Computed values

cementite-type tricobalt carbide / r2SCAN / net spin moment 0.98 Bohr magnetons per atom
Ag₂CdS₃SeSn (Cm) / r2SCAN / net spin moment 0.00 Bohr magnetons per atom
thorium diantimonide (P4/nmm) / r2SCAN+rVV10 / net spin moment 0.00 Bohr magnetons per atom
Co₃Ga₄Mn (Cm) / r2SCAN (remark: the magnetic order is undecided) / net spin moment 0.91 Bohr magnetons per atom
Ba4Pt2Br (R-3m) / r2SCAN+rVV10 / net spin moment 0.00 Bohr magnetons per atom
manganese orthotellurate (R3̄) / r2SCANh / net spin moment 0.00 Bohr magnetons per atom
AsInMg₂N₄ (Pmn2₁) / r2SCAN / net spin moment 0.00 Bohr magnetons per atom
DyNi2Ga (Pnma) / r2SCAN (remark: 4f moments left out) / net spin moment 0.00 Bohr magnetons per atom
BCaPt₂ (P6₂22) / r2SCAN / net spin moment 0.00 Bohr magnetons per atom
KSrBAs2O8 (Cc) / r2SCAN / net spin moment 0.00 Bohr magnetons per atom
STeZn₂ (Cm) / HSE06 / net spin moment 0.00 Bohr magnetons per atom
Ba4Tm6O13 (Iba2) / r2SCAN (remark: 4f moments left out) / net spin moment 0.00 Bohr magnetons per atom
double perovskite Ba₂CoO₆Re / r2SCAN+U / net spin moment 0.20 Bohr magnetons per atom
Ac₅O₁₂Pt₂ (C2/m) / r2SCAN (remark: the magnetic order is undecided) / net spin moment 0.05 Bohr magnetons per atom
neodymium antimonide (Fm3̄m) / r2SCAN+rVV10 (remark: 4f moments left out) / net spin moment 0.00 Bohr magnetons per atom; vs lab value: saturation moment per atom 1.405 μB (single crystal, in a saturating field, 1.8 K, high-field magnetization)
In₂La₂Pd₁₅ (R3̄m) / r2SCAN / net spin moment 0.00 Bohr magnetons per atom
4H-tin diselenide / HSE06+D3 / net spin moment 0.00 Bohr magnetons per atom
Zn2As2O7 (C2/m) / r2SCAN / net spin moment 0.00 Bohr magnetons per atom
Pd3Pb2P (Cmc21) / r2SCAN / net spin moment 0.00 Bohr magnetons per atom
HgNSr₂ (Cmcm) / r2SCAN / net spin moment 0.00 Bohr magnetons per atom
La₄PbTe₃ (I4/mmm) / r2SCAN / net spin moment 0.00 Bohr magnetons per atom
magnesium zirconate (R3̄) / r2SCAN / net spin moment 0.00 Bohr magnetons per atom
Al₂S₂Te (I4₁md) / r2SCAN+rVV10 / net spin moment 0.00 Bohr magnetons per atom
CrO₇P₂Zn (P1̄) / r2SCAN+U (remark: the magnetic order is undecided) / net spin moment 0.36 Bohr magnetons per atom